DFT results

## rock salt CuBr
LDA results
remark: doubtful: the gap is so narrow that the bands may be crossed or inverted
theoretical E<sub>g</sub>: 0.04 eV
observed: CuBr (cubic, F-43m): band gap 2.94 eV (300 K, direct)

## CuPF<sub>4</sub> (R-3m)
TPSS results
remark: doubtful
hole conductivity effective mass (directional harmonic mean): 2.172 m₀

## LiAg<sub>2</sub>Al (Pm-3m)
PBEsol+D3(BJ) results
remark: doubtful
electronic density of states near the Fermi level (within about 0.4 eV): 0.296 states/eV per atom

## Bi2TiAlO6 (R3)
MACE-MPA-0 (machine-learned potential) results
bulk modulus K: 114 GPa

## ordered Zr<sub>0.75</sub>Ti<sub>0.25</sub>O<sub>2</sub> (P-43m)
PBEsol results
lowest Γ-point phonon frequency excluding acoustic modes (imaginary reported as negative): 143.0 1/cm
mean electronic dielectric constant ε<sub>∞</sub>: 5.862
long-wavelength refractive index n<sub>∞</sub> averaged over polarisation directions: 2.421
double refraction (n<sub>e</sub> − n<sub>o</sub>): 0.000

## ordered CdSe<sub>0.5</sub>Te<sub>0.5</sub> (P3m1)
PBE0 results
theoretical minimum direct energy gap: 1.484 eV

## Al<sub>2</sub>TaBiO<sub>8</sub> (P2)
r2SCAN results
D<sub>calc</sub>: 7.584 g/cm³
average nearest-neighbour interatomic distance: 1.906 angstrom
lattice parameter along the a axis: 4.598 angstrom
b lattice parameter: 5.513 angstrom
cell parameter along the c axis: 4.945 angstrom
conventional unit cell angle β: 92.63 deg

## rock salt InSb, uniaxial [111] strain of -1%
r2SCAN results
remark: doubtful: the k-mesh, or the interpolation on it, may be too coarse
electronic density of states near the Fermi level (within about 0.2 eV): 0.599 states/eV per atom
Fermi-surface average of v<sub>F</sub>: 9.839 10⁵ m/s

## GaAl<sub>5</sub>As<sub>6</sub> (Cm)
PBE results
lattice parameter along the a axis: 15.05 angstrom
b lattice parameter: 4.054 angstrom
cell parameter along the c axis: 9.670 angstrom
D<sub>calc</sub>: 3.827 g/cm³
average nearest-neighbour interatomic distance: 2.481 angstrom
conventional unit cell angle β: 105.8 deg

## Zn<sub>6</sub>MoWN<sub>8</sub> (Pm), +0.5% isotropic strain within the (010) plane
r2SCAN results
lattice parameter along the a axis: 5.337 angstrom
b lattice parameter: 6.484 angstrom
cell parameter along the c axis: 5.667 angstrom
D<sub>calc</sub>: 6.639 g/cm³
average nearest-neighbour interatomic distance: 1.931 angstrom
minimum distance from W to its nearest neighbors: 1.867 angstrom

## GaAl<sub>5</sub>N<sub>6</sub> (Pm)
PET-OMAD-S (machine-learned potential) results
bulk modulus K: 192 GPa

## anti-Ruddlesden-Popper Sr<sub>4</sub>Sb<sub>2</sub>O (I4/mmm), strained +2.25% in shear between [100] and [001]
HSE06@PBE results
theoretical E<sub>g</sub>: 1.60 eV

## 15R-SiC (R3m)
PBE results
average volume per atom: 10.5 Å3/atom
observed: SiC (P3m1): volume 10.35 Å³/atom (diffraction)

## β-SrSi<sub>2</sub> (I4<sub>1</sub>/amd), +1.5% isotropic strain within the (110) plane
PBEsol results
electronic density of states near the Fermi level (within about 0.2 eV): 0.320 states/eV per atom

## HgCdSTe (R3m)
Stillinger-Weber (force field) results
bulk modulus K: 50 GPa

## RbAu<sub>4</sub>Tl<sub>6</sub> (P-6m2)
PBEsol+D3 results
remark: doubtful
electronic density of states near the Fermi level (within about 0.4 eV): 0.377 states/eV per atom

## Sn3Se4S2, sheet, +1% uniaxial strain in its plane, at right angles to a shortest lattice vector
HSE06@PBE results
theoretical minimum direct energy gap: 1.988 eV

## fluorite CdF<sub>2</sub> (Fm-3m), +2.4% isotropic strain within the (111) plane
PBE results
lattice parameter along the a axis: 5.525 angstrom
D<sub>calc</sub>: 5.936 g/cm³
average nearest-neighbour interatomic distance: 2.321 angstrom
minimum distance from F to its nearest neighbors: 2.321 angstrom
distance from F to its farthest first-shell neighbor: 2.416 angstrom
out-of-plane strain normal to (111): -3.072 %
observed: unstrained CdF2 (Fm-3m): a = 5.388 Å, density 6.3 g/cm³ (298 K)

## La<sub>2</sub>CoIn<sub>5</sub>Ga<sub>5</sub> (I-4m2)
r2SCAN results
average volume per atom: 23.0 Å3/atom

## TiSiO<sub>4</sub> (P2), uniaxial [001] strain of -3%
r2SCAN+D3(BJ) results
average volume per atom: 14.5 Å3/atom

## Ge<sub>2</sub>Sc<sub>2</sub>Te<sub>5</sub> (P-3m1)
LDA results
m<sub>e</sub>*: 0.58 m₀

## BiVO4 (Cmmm), on the lattice of BiNbO4
r2SCAN results
average nearest-neighbour interatomic distance: 1.996 angstrom
avg. NN distance at the V site (6 neighbors): 1.967 angstrom

## ordered Ga<sub>0.75</sub>Al<sub>0.25</sub>N (P3m1)
r2SCAN results
average volume per atom: 11.2 Å3/atom

## Ba<sub>3</sub>Mn<sub>2</sub>S<sub>8</sub> (R-3m)
PBE results
remark: not the ground state
net magnetization: 0.31 μB per atom